Calculated properties

Task: estimate the PET-OMat-S (machine-learned potential) result for KTiPCl (R3m) (uniaxial [0001] strain of -4.5%).
Answer: ΔE vs. the undeformed cell 8.673 meV atom⁻¹ and uniaxial stress (tension positive) -2.659 GPa

Task: estimate the PET-OMAD-S (machine-learned potential) result for ordered Zr$_{0.25}$Ti$_{0.75}$Si (Pm).
Answer: Voigt–Reuss–Hill shear modulus 94.29 GPa, E$_{Hill}$ 231.8 GPa, Poisson's ratio (Hill) 0.229, polycrystalline longitudinal sound velocity 7.537 km/s, isotropic aggregate V$_{S}$ 4.467 km/s and elastic-constant Debye temperature T$_{D}$ 594.0 K

Task: estimate the GFN1-xTB (tight binding) result for Ti$_{4}$MoC$_{5}$ (R$\bar{3}$m) (uniaxial [0001] strain of +1.5%).
Answer: volume per atom 10.0 A^3/atom

Q: What does PBE give for Nb$_{2}$Zr$_{2}$TiN$_{5}$ (R$\bar{3}$m) (remark: doubtful: the k-mesh, or the interpolation on it, may be too coarse)?
A: The density of states N(E) averaged over approximately E$_{F}$ ± 0.2 eV is 0.359 states/eV per atom.

Q: What does SevenNet-l3i5 (machine-learned potential) give for HfMo$_{2}$TiO$_{8}$ (P2/m) (uniaxially strained by +1.5% along [001], zero transverse strain)?
A: The ΔE vs. the undeformed cell is 1.983 meV atom⁻¹ and the uniaxial stress (tension positive) is 3.537 GPa.

Task: estimate the GW (G0W0@PBE) result for InGa3Se2S2 (P3m1) (+2% uniaxial strain along [11-20]).
Answer: theoretical minimum vertical band gap 1.449 eV

Task: estimate the PBEsol result for CuAl$_{2}$ (I4/mmm) (under biaxial strain of +2.4% in the (001) plane).
Answer: volume per atom 14.7 A^3/atom
Experimentally, unstrained CuAl2 (I4/mcm) has a volume of 14.96 Å³/atom (diffraction).

Q: What does PET-OMat-S (machine-learned potential) give for Sr2CaMoO6 (Fm-3m) (remark: without LO-TO splitting)?
A: The ω$_{max}$(Γ) is 805 cm-1.

Task: estimate the LAK result for zinc blende Si$_{0.5}$Ge$_{0.5}$ (remark: doubtful: it includes the strain energy of another functional's geometry).
Answer: relative energy vs. the Cm polymorph 13.30 meV atom⁻¹

Task: estimate the r2SCAN result for stannite-type Cu$_{2}$HgGeS$_{4}$ (under biaxial strain of -2% in the (001) plane).
Answer: volume per atom 19.6 A^3/atom
When unstrained Cu2HgGeS4 (I-42m) is measured, the volume is 19.84 Å³/atom (diffraction).

Q: What does PBE+D3(BJ) give for TiSSe (P3m1)?
A: The density ρ is 4.553 g/cm3, the ⟨d$_{NN}$⟩ is 2.449 Å, the lattice parameter along the a axis is 3.415 Å, the lattice parameter c is 5.738 Å and the mean Ti-site bond distance (CN = 6) is 2.476 Å.

Q: What does PBEsol give for CoSi (P6$_{3}$/mmc) (optimized from the NiAs prototype)?
A: The volume per atom is 12.1 A^3/atom.

Task: estimate the PBE result for ordered CdSe$_{0.5}$Te$_{0.5}$ (P3m1) (under biaxial strain of +3% in the (0001) plane) (remark: without LO-TO splitting).
Answer: ω$_{max}$(Γ) 162 cm-1

Q: What does PBE give for ScIn$_{2}$GaO$_{6}$ (R3) (under biaxial strain of +1% in the (0001) plane)?
A: The theoretical VBM–CBM gap is 2.07 eV.

Task: estimate the PBE result for WTiS$_{2}$Se$_{2}$ (P$\bar{6}$m2) (remark: doubtful: it includes the strain energy of another functional's geometry).
Answer: E$_{form}$ -0.89 eV/atom

Q: What does LDA give for In$_{2}$Ga$_{3}$As$_{3}$Bi$_{2}$ (R3m)?
A: The density ρ is 6.523 g/cm3, the ⟨d$_{NN}$⟩ is 2.576 Å, the lattice parameter along the a axis is 4.218 Å, the lattice parameter c is 53.61 Å and the mean Bi-site bond distance (CN = 4) is 2.786 Å.

Q: What does r2SCAN give for ZrTaNb$_{4}$N$_{6}$ (C2/m)?
A: The E$_{form}$ is -1.28 eV/atom.

Q: What does LDA give for NiAs-type MoN (P63/mmc)?
A: The E$_{form}$ is -1.05 eV/atom.
In experiments on MoN (phase not stated), the formation enthalpy is -70 kJ/mol.

Q: What does PBEsol give for a two-dimensional crystal of TaMoSe$_{2}$S$_{2}$?
A: The density of states N(E) averaged over approximately E$_{F}$ ± 0.2 eV is 0.550 states/eV per atom.

Task: estimate the LDA result for a sheet of GaTe (+1% biaxial strain in its plane).
Answer: conduction band minimum below the vacuum level 4.09 eV

Task: estimate the revPBE result for Ba2LaFe3O9 (P-3m1) (remark: doubtful: it includes the strain energy of another functional's geometry).
Answer: E$_{form}$ -2.02 eV/atom

Q: What does r2SCAN give for 211 MAX phase Nb$_{2}$CAl?
A: The theoretical VBM–CBM gap is 0.00 eV.
As measured, it has a band gap of 0 eV (a metal, no gap).

Q: What does r2SCAN give for LaYAl$_{2}$O$_{6}$ (I$\bar{4}$2m) (uniaxial [001] strain of -4.5%) (remark: doubtful)?
A: The direction-averaged hole mass m$_{h}$ (harmonic mean) is 1.817 m0.

Q: What does PBEsol give for Ta3NbO10 (Cm) (+1.5% biaxial strain in the (100) plane) (remark: doubtful)?
A: The direction-averaged hole mass m$_{h}$ (harmonic mean) is 2.075 m0.